| Formula | Space group | Case | Functional | Result | measured |
|---|---|---|---|---|---|
| SnMnTe3 | R3 | - | DFT (PBE) | unit cell dimension a 7.348 Å; unit-cell edge length c 18.60 Å; mass per unit volume 6.372 g/cm^3; mean nearest-neighbour distance 2.771 Å | - |
| W2N (ditungsten nitride) | P-31m | +1% biaxial strain parallel to (0001) | DFT (PBE) | unit cell dimension a 5.233 Å; unit-cell edge length c 4.768 Å; mass per unit volume 16.82 g/cm^3; mean nearest-neighbour distance 2.087 Å; minimum distance from W to its nearest neighbors 2.074 Å; largest W–ligand distance in the first coordination shell 2.132 Å | unstrained W2N (cubic, Fm-3m): density 17.7 g/cm³ |
| SnZn3Pt3Sb | Pmm2 | - | DFT (PBE) | unit cell dimension a 4.879 Å; b-axis lattice constant 6.144 Å; unit-cell edge length c 4.655 Å; mass per unit volume 12.16 g/cm^3; mean nearest-neighbour distance 2.682 Å; minimum distance from Sb to its nearest neighbors 2.718 Å | - |
| ScInN2 | P3m1 | -1% strain applied along the [1-100] axis | DFT (PBEsol) | unit cell dimension a 3.513 Å; unit-cell edge length c 5.483 Å; mass per unit volume 5.286 g/cm^3; mean nearest-neighbour distance 2.108 Å; minimum distance from N to its nearest neighbors 2.093 Å; largest N–ligand distance in the first coordination shell 2.177 Å | - |
| Fe2Sr2GeO7 | P21 | - | PBE+U | unit cell dimension a 5.439 Å; b-axis lattice constant 8.257 Å; unit-cell edge length c 8.259 Å; ∠(a, c) of the conventional cell 90.70 ° | - |
| PtSn2S5Se | Cm | +1% biaxial strain parallel to (100) | PBE+D3(BJ) | unit cell dimension a 18.86 Å; b-axis lattice constant 3.714 Å; unit-cell edge length c 5.601 Å; mass per unit volume 5.685 g/cm^3; mean nearest-neighbour distance 2.476 Å; minimum distance from S to its nearest neighbors 2.389 Å | - |
| SnSi3CGe3 | Amm2 | -1% uniaxial strain along [010] | DFT (PBEsol) | unit cell dimension a 3.662 Å; b-axis lattice constant 8.136 Å; unit-cell edge length c 9.854 Å; mass per unit volume 4.897 g/cm^3; mean nearest-neighbour distance 2.224 Å; minimum distance from Ge to its nearest neighbors 2.391 Å | - |
| Mo2BiTlO6 | Pmm2 | - | r2SCAN meta-GGA | unit cell dimension a 4.164 Å; b-axis lattice constant 8.078 Å; unit-cell edge length c 3.914 Å; mass per unit volume 8.845 g/cm^3; mean nearest-neighbour distance 2.105 Å | - |
| ZnSr2TeO6 | C2/m | +0.75% biaxial strain parallel to (001) | DFT (PBEsol) | unit cell dimension a 9.775 Å; b-axis lattice constant 5.647 Å; unit-cell edge length c 5.672 Å; mass per unit volume 6.077 g/cm^3; mean nearest-neighbour distance 2.069 Å; minimum distance from Sr to its nearest neighbors 2.505 Å | ZnSr2TeO6 (C2/m): b = 5.62 Å (room-temperature powder XRD, on the paper's own axes) |
| AlGaIn2O6 | P-6m2 | -0.8% strain applied along the [0001] axis | DFT (PBE) | unit cell dimension a 3.337 Å; unit-cell edge length c 12.03 Å; mass per unit volume 6.046 g/cm^3; mean nearest-neighbour distance 1.980 Å; minimum distance from O to its nearest neighbors 1.878 Å; largest O–ligand distance in the first coordination shell 2.205 Å | - |
| Nb2V2CN3 | Cm | -3% uniaxial strain along [001] | DFT (PBE) | unit cell dimension a 10.17 Å; b-axis lattice constant 3.086 Å; unit-cell edge length c 5.132 Å; mass per unit volume 7.145 g/cm^3; mean nearest-neighbour distance 2.048 Å; minimum distance from Nb to its nearest neighbors 2.050 Å | - |
| hexagonal LaCl3 | P63/m | - | DFT (PBE) | unit cell dimension a 7.597 Å; unit-cell edge length c 4.373 Å; mass per unit volume 3.727 g/cm^3; mean nearest-neighbour distance 2.957 Å | a = 7.48, c = 4.36 Å (hexagonal), density 3.848 g/cm³ (hexagonal, 298 K, X-ray density) |